Calculated properties

DyRuSi (Pnma), on the lattice of DyCoSi by DFT (PBE) -> near-Fermi-level density of states (DOS, window half-width ≈ 0.4 eV) 1.816 states/eV per atom, spin polarisation near the Fermi level -64.79 %, largest single-site spin moment (m_max) 4.810 μ_B
Al2NP (P3m1), -1.5% biaxial strain in the (10-10) plane by DFT (r2SCAN) -> E_strained − E_unstrained 5.651 meV/atom, avg. in-plane stress (+ = tension) -4.082 GPa
KLaNBr (R3m) by AM05 -> formation energy from the elements -1.46 eV per atom
tetragonal barium metatitanate, at 4 GPa by optB88-vdW (remark: without LO-TO splitting) -> highest phonon wavenumber at q = 0 (without LO–TO splitting) 538 1/cm [expt.: BaTiO3 (P4mm) at ambient pressure: highest zone-centre phonon = 519 cm⁻¹ (polycrystal, Raman)]
Zn2Ge3Pb3O8 (P4mm) by rev-vdW-DF2 (remark: doubtful: the gap is so narrow that the bands may be inverted) -> hole effective mass (harmonic mean over directions) 0.805 m0
CdSiCS (P3m1) by DFT (PBEsol) -> cell length a 3.333 angstrom, unit-cell edge length c 6.408 angstrom, theoretical density 4.972 g/cm3, mean distance to the closest neighbouring atom 2.082 angstrom, shortest C–neighbor distance in the first coordination shell 1.979 angstrom, maximum first-shell bond length around carbon 2.198 angstrom
W2TeO9 (Cmmm) by DFT-LDA (remark: doubtful) -> hole effective mass (harmonic mean over directions) 1.695 m0
2H-copper indium oxide, +2% strain applied along the [0001] axis by DFT (PBEsol) -> volume per atom 13.7 Å^3/atom [expt.: unstrained CuInO2 (R-3m): volume = 13.60 Å³/atom (diffraction)]
SrPbTi2O6 (Amm2), biaxially strained by -2% in the (001) plane by DFT (PBEsol) (remark: doubtful) -> me* 0.81 m0
PbCaSn2O6 (I-42m) by DFT (r2SCAN) (remark: doubtful) -> hole effective mass (harmonic mean over directions) 1.280 m0
Ta2Nb2C3Si (R3m), +1.5% strain applied along the [0001] axis by DFT-LDA -> ⟨ε⊥⟩ -0.414 %
Al4AsSb3 (I-42m), -1.2% biaxial strain in the (001) plane by DFT (PBEsol) (remark: doubtful) -> static dielectric constant 12.9
cubic CsPbBr3 (Pm-3m), +0.75% shear strain between [001] and [110] by LAK -> hole effective mass (harmonic mean over directions) 0.220 m0, E_strained − E_unstrained 0.032 meV/atom, shear stress 0.030 GPa [expt.: unstrained CsPbBr3 (Pnma): hole mass = 0.24 m_e (single crystal, angle-resolved photoelectron spectroscopy)]
MnFe2Pd3Ni6 (Pmm2), biaxially strained by +2.4% in the (001) plane by DFT (PBEsol) -> magnetization M 1.21 μB/atom
NaAgB2Se4 (I422), at 8 GPa by HSE06@PBE -> theoretical energy band gap 1.71 eV
Ca2OsH6 (Fm-3m), biaxially strained by +2% in the (110) plane by DFT (PBEsol) -> volume per atom 10.4 Å^3/atom
wurtzite gallium mononitride by DFT (r2SCAN) -> elastic tensor component C33 382.6 GPa, elastic tensor component C44 98.35 GPa, ν (Hill average) 0.257, empirically estimated Vickers hardness 17.45 GPa, speed of sound (longitudinal, polycrystalline) 7.625 km/s, aggregate shear-wave velocity VS 4.360 km/s [expt.: C33 = 398 GPa (wurtzite, single crystal, bulk), C44 = 105 GPa (298 K), Poisson's ratio = 0.18 (single crystal, 298 K), microindentation hardness = 10.2 GPa (wurtzite), longitudinal speed of sound = 7.8 km/s (from the single-crystal elastic constants), transverse speed of sound = 4.44 km/s (from the single-crystal elastic constants)]
Zn3SeTe2 (P3m1) by DFT (PBEsol) -> G_VRH 25.18 GPa, isotropic Young's modulus in the Voigt–Reuss–Hill (VRH) scheme 65.37 GPa, elastic tensor component C11 92.77 GPa, elastic tensor component C12 36.61 GPa, elastic tensor component C13 31.74 GPa
δ-titanium(III) nitride, biaxially strained by +3.6% in the (001) plane by DFT (PBE) -> frequency of the lowest Γ-point optical mode (negative values denote imaginary frequencies) 397.7 1/cm
SnSi2C3 (P3m1) by DFT (PBE) (remark: without LO-TO splitting) -> highest phonon wavenumber at q = 0 (without LO–TO splitting) 855 1/cm
Tl2Y2S3O (Pm), biaxially strained by +1% in the (001) plane by DFT (PBEsol) -> me* 0.65 m0
Ga5AlP6 (Cm) by DFT (PBEsol) -> volume per atom 20.6 Å^3/atom
vanadium(IV) telluride, two-dimensional structure, with the lattice vectors of MoTe2 by CHGNet 0.3.0 (machine-learned potential) -> frequency of the lowest Γ-point optical mode (negative values denote imaginary frequencies) 62.97 1/cm
Fe2GeSi (P-6m2) by DFT (PBEsol) -> near-Fermi-level density of states (DOS, window half-width ≈ 0.4 eV) 0.788 states/eV per atom, spin polarisation near the Fermi level -58.66 %, largest single-site spin moment (m_max) 1.185 μ_B